{"compound": "Nb2Pd", "space_group": "I4/mcm", "method": "HSE06", "remark": "without LO-TO splitting", "maximum zone-center phonon frequency (no LO-TO splitting) [cm^-1]": 316}
{"compound": "PbSnSe₂", "space_group": "P4/mmm", "system": "+0.8% biaxial strain in the (001) plane", "method": "LDA", "remark": "without LO-TO splitting", "maximum zone-center phonon frequency (no LO-TO splitting) [cm^-1]": 107}
{"compound": "Gd₂MnFe₂", "space_group": "Immm", "system": "at 7.5 GPa", "method": "GGA-PBEsol", "remark": "without LO-TO splitting", "maximum zone-center phonon frequency (no LO-TO splitting) [cm^-1]": 252}
{"compound": "ordered Sn₀.₅Ge₁.₅O₃", "space_group": "R3", "method": "rVV10", "remark": "without LO-TO splitting", "maximum zone-center phonon frequency (no LO-TO splitting) [cm^-1]": 602}
{"compound": "Sr₂AgCuSe₄", "space_group": "C2/m", "method": "GGA-PBEsol", "remark": "without LO-TO splitting", "maximum zone-center phonon frequency (no LO-TO splitting) [cm^-1]": 237}
{"compound": "NbRu₅", "space_group": "Cmmm", "method": "MACE-MPA-0 (machine-learned potential)", "remark": "without LO-TO splitting", "maximum zone-center phonon frequency (no LO-TO splitting) [cm^-1]": 195}
{"compound": "ScCu2GaO4", "space_group": "P-3m1", "method": "GGA-PBEsol", "remark": "without LO-TO splitting", "maximum zone-center phonon frequency (no LO-TO splitting) [cm^-1]": 744}
{"compound": "ordered Ga₀.₇₅Al₀.₂₅Sb", "space_group": "Amm2", "system": "-1.2% uniaxial strain along [001]", "method": "HSE06", "remark": "without LO-TO splitting", "maximum zone-center phonon frequency (no LO-TO splitting) [cm^-1]": 328}
{"compound": "Li4OBr2", "space_group": "I4/mmm", "system": "+2.25% uniaxial strain along [110]", "method": "PBEsol+D3", "remark": "without LO-TO splitting", "maximum zone-center phonon frequency (no LO-TO splitting) [cm^-1]": 540}
{"compound": "Sr₂YAgSe₄", "space_group": "P2/m", "method": "GGA-PBEsol", "remark": "without LO-TO splitting", "maximum zone-center phonon frequency (no LO-TO splitting) [cm^-1]": 195}
{"compound": "Sn₂HfO₄", "space_group": "P4₂/mbc", "system": "on the lattice of Sn2TiO4", "method": "CHGNet 0.3.0 (machine-learned potential)", "remark": "without LO-TO splitting", "maximum zone-center phonon frequency (no LO-TO splitting) [cm^-1]": 598}
{"compound": "LaIrGe", "space_group": "P4/nmm", "method": "HSE06", "remark": "without LO-TO splitting", "maximum zone-center phonon frequency (no LO-TO splitting) [cm^-1]": 228}
{"compound": "BaScB₂O₆", "space_group": "R3̄", "method": "GGA-PBEsol", "remark": "without LO-TO splitting", "maximum zone-center phonon frequency (no LO-TO splitting) [cm^-1]": 1264}
{"compound": "InAl₅As₆", "space_group": "R3", "method": "r²SCAN", "remark": "without LO-TO splitting", "maximum zone-center phonon frequency (no LO-TO splitting) [cm^-1]": 359}
{"compound": "K₃AgTe", "space_group": "P6₃/m", "method": "GGA-PBEsol", "remark": "without LO-TO splitting", "maximum zone-center phonon frequency (no LO-TO splitting) [cm^-1]": 226}
{"compound": "Cd₅HgS₄Te₂", "space_group": "P1", "method": "HSE06", "remark": "without LO-TO splitting", "maximum zone-center phonon frequency (no LO-TO splitting) [cm^-1]": 277}
{"compound": "ScTiPtGa", "space_group": "P4mm", "method": "HSE06", "remark": "without LO-TO splitting", "maximum zone-center phonon frequency (no LO-TO splitting) [cm^-1]": 260}
{"compound": "MoO2", "space_group": "R3m", "experimental value": "MoO2 (monoclinic, P21/c): highest zone-centre phonon = 740 cm⁻¹ (film, Raman spectroscopy)", "method": "LDA", "remark": "without LO-TO splitting", "maximum zone-center phonon frequency (no LO-TO splitting) [cm^-1]": 732}
{"compound": "ordered AlP₀.₇₅Sb₀.₂₅", "space_group": "Amm2", "system": "-3.6% uniaxial strain along [100]", "method": "GGA-PBEsol", "remark": "without LO-TO splitting", "maximum zone-center phonon frequency (no LO-TO splitting) [cm^-1]": 433}
{"compound": "LiRuAs₂O₆", "space_group": "R3", "method": "SevenNet-l3i5 (machine-learned potential)", "remark": "not the ground state; doubtful; without LO-TO splitting", "maximum zone-center phonon frequency (no LO-TO splitting) [cm^-1]": 689}
{"compound": "KAgTe", "space_group": "P6₃/mmc", "method": "GGA-PBEsol", "remark": "without LO-TO splitting", "maximum zone-center phonon frequency (no LO-TO splitting) [cm^-1]": 146}
{"compound": "Mn2CoGe", "space_group": "F-43m", "method": "GGA-PBEsol", "remark": "doubtful; without LO-TO splitting", "maximum zone-center phonon frequency (no LO-TO splitting) [cm^-1]": 268}
{"compound": "rocksalt MgSe", "space_group": "Fm3̄m", "method": "LDA", "remark": "without LO-TO splitting", "maximum zone-center phonon frequency (no LO-TO splitting) [cm^-1]": 202}
{"compound": "Pd₂AuSn₂", "space_group": "P3m1", "system": "at 3 GPa", "method": "r²SCAN", "remark": "without LO-TO splitting", "maximum zone-center phonon frequency (no LO-TO splitting) [cm^-1]": 212}
{"compound": "TlAlPAs", "space_group": "P4̄m2", "method": "HSE06", "remark": "without LO-TO splitting", "maximum zone-center phonon frequency (no LO-TO splitting) [cm^-1]": 403}
{"compound": "Ga₄PAsSb₂", "space_group": "Pmm2", "system": "-0.75% uniaxial strain along [010]", "method": "GGA-PBEsol", "remark": "without LO-TO splitting", "maximum zone-center phonon frequency (no LO-TO splitting) [cm^-1]": 323}
{"compound": "Pt₂S₂SeTe", "space_group": "Pm", "system": "+0.75% shear strain between [010] and [100]", "method": "r²SCAN+D3(BJ)", "remark": "without LO-TO splitting", "maximum zone-center phonon frequency (no LO-TO splitting) [cm^-1]": 307}
{"compound": "Ge3S2Se4", "space_group": "P-3m1", "method": "rVV10", "remark": "without LO-TO splitting", "maximum zone-center phonon frequency (no LO-TO splitting) [cm^-1]": 340}
{"compound": "Cu2Al3", "space_group": "P-3m1", "method": "GGA-PBEsol", "remark": "without LO-TO splitting", "maximum zone-center phonon frequency (no LO-TO splitting) [cm^-1]": 356}
{"compound": "IrRhZnGa", "space_group": "F4̄3m", "method": "GGA-PBEsol", "remark": "without LO-TO splitting", "maximum zone-center phonon frequency (no LO-TO splitting) [cm^-1]": 222}
{"compound": "TaNbMoP₃", "space_group": "R3", "method": "GGA-PBEsol", "remark": "without LO-TO splitting", "maximum zone-center phonon frequency (no LO-TO splitting) [cm^-1]": 396}
{"compound": "WC-type MoN", "method": "r²SCAN", "remark": "without LO-TO splitting", "maximum zone-center phonon frequency (no LO-TO splitting) [cm^-1]": 504}